Calculated properties

Al2BAs3 (space group P3m1) (at 4.5 GPa) was studied in DFT (PBEsol) (remark: without LO-TO splitting), where its ω_max(Γ) equals 651 cm-1.
Within DFT (PBEsol), NbVTa2 (space group Fm-3m) (remark: without LO-TO splitting) is found to have an ω_max(Γ) of 213 cm-1.
HgTe (space group P3221) (+1% biaxial strain in the (11-20) plane) was studied in r2SCAN meta-GGA (remark: without LO-TO splitting), where its ω_max(Γ) equals 178 cm-1. Experiment gives HgTe (zinc blende, F-43m) a highest zone-centre phonon of 116 cm⁻¹ (film, 1.5 K, resonant Raman scattering).
Within EAM (force field), W2CuAl (space group Pmmm) (remark: without LO-TO splitting) is found to have an ω_max(Γ) of 276 cm-1.
Within r2SCAN meta-GGA, Sc2ZnAl3 (space group R-3m) (remark: without LO-TO splitting) is found to have an ω_max(Γ) of 452 cm-1.
Within DFT (PBEsol), Ba2HfTaO6 (space group P4/mmm) (remark: without LO-TO splitting) is found to have an ω_max(Γ) of 732 cm-1.
Within DFT (PBEsol), ScHfIrCu (space group F-43m) (remark: without LO-TO splitting) is found to have an ω_max(Γ) of 239 cm-1.
PtNiGeSi (space group Pmm2) (at 5 GPa) was studied in SOGGA (remark: without LO-TO splitting), where its ω_max(Γ) equals 408 cm-1.